Simulation summary

## Sc2W3Os2Ir intermetallic [P4/mmm, tetragonal]
r2SCAN meta-GGA results
formation energy: -0.37 eV per atom

## Zr6RuRhCu intermetallic [I4cm, tetragonal]
DFT (PBE) results
density: 7.66 g/cm³
energy above competing phases: 18 meV/atom
cohesive energy: 6.27 eV/atom
states at Fermi level: 1.26 per eV per atom

## BaCdAsF [P4/nmm, tetragonal]
r2SCAN meta-GGA results
bulk modulus: 49 GPa

## cesium tin iodide [Pnma, orthorhombic]
r2SCAN+rVV10 results
formation energy: -1.05 eV per atom

## CrVMo2O6 [R3]
r2SCAN+U results
remark: the magnetic order is undecided
largest atomic moment: 2.46 μB
magnetisation: 0.00 T

## Re2Si (rhenium silicide) [I4/mmm, tetragonal]
DFT (PBE) results
computed band gap: 0.00 eV

## CrTiF6 [I4/mmm]
r2SCAN+U results
computed least direct gap: 0.49 eV

## Li2Mn2OS2 [I4/mmm, tetragonal]
r2SCAN+rVV10 results
largest atomic moment: 3.88 μB
magnetisation: 0.00 T
lead of parallel spins over the best other order: -171 meV per magnetic atom

## NaCu3I4 (sodium copper iodide) [P-43m, cubic]
r2SCAN+rVV10 results
volume: 29.9 Å³ per atom

## CuMn2O5(OH) [Pmn21, orthorhombic]
r2SCAN meta-GGA results
largest atomic moment: 2.39 μB
magnetisation: 0.00 T
lead of parallel spins over the best other order: -85 meV per magnetic atom

## V2MoFe2Be18 intermetallic [Fd-3m, cubic]
r2SCAN meta-GGA results
remark: the magnetic order is undecided
largest atomic moment: 2.03 μB
magnetisation: 0.39 T
size of the spin polarisation at Fermi level: 2 %

## Hf5Ge3C [P63/mcm]
r2SCAN meta-GGA results
net magnetic moment: 0.00 μB per atom

## Na4SeS [P4/mmm, tetragonal]
r2SCAN meta-GGA results
formation energy: -1.27 eV per atom

## BaPt2 [Fd-3m]
DFT (PBE) results
formation energy: -0.77 eV per atom

## V2FeB2H [P4/mbm]
r2SCAN meta-GGA results
bulk modulus: 257 GPa

## strontium hydride [P63/mmc, hexagonal]
r2SCANh results
net magnetic moment: 0.00 μB per atom

## lanthanum tantalum oxynitride [Fmmm, orthorhombic]
HSE06 hybrid DFT results
formation energy: -2.04 eV per atom

## Sr3YV2O8 [Cm]
r2SCAN meta-GGA results
formation energy: -3.13 eV per atom

## ScHCl2 [P63/mmc, hexagonal], gap: HSE06, wavelength: 589, thickness: 500
r2SCAN+rVV10 with independent particles and HSE06's gap, where absorption reaches 1 per μm results
remark: by direct transitions alone, 0.03 eV above the indirect gap
photon energy at which absorption reaches 1 per μm: 4.19 eV

## La4CuCoO8 (lanthanum copper cobalt oxide) [C2/m, monoclinic]
r2SCAN+U results
remark: the magnetic order is undecided
net magnetic moment: 0.00 μB per atom

## cubic ceria, no spin
DFT (PBE) results
formation energy: -3.43 eV per atom
experiment: CeO2 (Fm-3m): formation enthalpy = -1089 kJ/mol (298 K)

## CsRbCa2F6 (cesium rubidium calcium fluoride) [Fm-3m, cubic]
r2SCAN0 results
computed least direct gap: 10.25 eV
density: 3.83 g/cm³
energy above competing phases: 3 meV/atom

## Ce2O2(CN2) [P-3m1, trigonal]
r2SCAN meta-GGA results
computed least direct gap: 0.68 eV

## perovskite CuSeO3 [Pnma]
r2SCAN+rVV10 results
largest atomic moment: 0.67 μB
magnetisation: 0.20 T
lead of parallel spins over the best other order: 4 meV per magnetic atom
experiment: saturation moment per atom = 0.14 μB (powder, magnetometry); CuSeO3 (P21/c): ordered moment = 0.73 μB (for Cu, the larger of two copper sites' moments, at 1.5 K, by neutron diffraction, on a powder and a single crystal)

## Na2LiSb [P63/mmc]
the RPA on formation and cohesion (on PBEsol's orbitals) results
formation energy by the RPA: -0.61 eV per atom
cohesive energy by the RPA: 2.16 eV per atom

## Rh2VSb [I4/mmm]
r2SCAN meta-GGA results
volume: 15.2 Å³ per atom

## NaAuSe (sodium gold selenide) [Cmcm, orthorhombic]
r2SCAN+rVV10 results
formation energy: -0.67 eV per atom

## YRu3B2 (yttrium ruthenium boride) [P6/mmm, hexagonal], no spin
r2SCAN meta-GGA results
formation energy: -0.51 eV per atom

## RbNa5O3 (rubidium sodium oxide) [P3m1, trigonal]
DFT (PBE) results
volume: 17.6 Å³ per atom

## AsO2F [P-1, triclinic]
r2SCAN+D4 results
density: 3.93 g/cm³
energy above competing phases: -27 meV/atom

## LuGaS2 (lutetium gallium sulfide) [P63/mmc, hexagonal]
HSE06 hybrid DFT results
volume: 23.2 Å³ per atom

## Li2Mn2(SO4)3 [Fmm2], element: Li
r2SCAN+U results
mean binding energy of the Li: 4.80 eV per atom
mean voltage for removing all the Li: 4.80 V
swelling with the Li, against the emptied crystal: 6.8 %
mean voltage of taking out all its Li: 4.80 V